Simulation summary

Crystal; Case; Theory; Remark; Result; measured
NiAs-type palladium monotelluride; -; r2SCAN meta-GGA; -; calculated energy band gap 0.0 eV; band gap 0 eV (a metal, no gap)
skippenite (Bi2Se2Te); 2D sheet, layer count 1; PBEsol+D3; doubtful: it includes the strain energy of another functional's geometry; formation energy from the elements -0.2 eV/atom; -